Simulation summary

Compound & Space group & Method & Shear modulus [GPa] & Young's modulus [GPa] & Poisson ratio & Density [g/cm³] & Hydrostatic bulk modulus [GPa] & Universal anisotropy index & observed \\
\hline
ordered Zn$_{2}$Ga$_{2.5}$Al$_{0.5}$ & P$\bar{1}$ & DFT-r2SCAN & 19.9 & 54.2 & 0.36 & 6.14 & 61.4 & 3.3 & - \\
Na2SnTeO6 & P21/c & DFT-r2SCAN & 96.3 & 236 & 0.22 & 5.65 & 142 & 0.17 & - \\
Ca2Ag5Zn5 & Pmmm & DFT-r2SCAN & 30.1 & 79.7 & 0.32 & 6.97 & 74.9 & 0.10 & - \\
CaFeP2O7 & P-1 & r2SCAN+U & 37.5 & 97.7 & 0.30 & 3.53 & 76.4 & 1.3 & - \\
NaLaGa4S8 & Fddd & DFT-r2SCAN & 24.9 & 61.8 & 0.24 & 3.63 & 39.0 & 0.52 & - \\
γ-P$_{3}$N$_{5}$ & - & DFT-r2SCAN & 129 & 299 & 0.16 & 3.61 & 122 & 2.1 & density 3.65 g/cm³ (γ), bulk modulus 130.3 GPa (powder, high-pressure XRD) \\
Tb4HfAl15 & R-3m & DFT-r2SCAN & 67.2 & 160 & 0.19 & 5.42 & 86.5 & 0.08 & - \\
SrSnGe & P3m1 & DFT-r2SCAN & 26.9 & 67.1 & 0.25 & 5.27 & 42.9 & 1.2 & - \\